DFT results

DFT (LDA) gives SnSSe (space group Cm, no. 8) a computed E$_{gap}$ of 0.7 eV. Measurements on SnSSe (alloy, P-3m1) find a band gap of 1.59 eV (nanostructure, diffuse reflectance).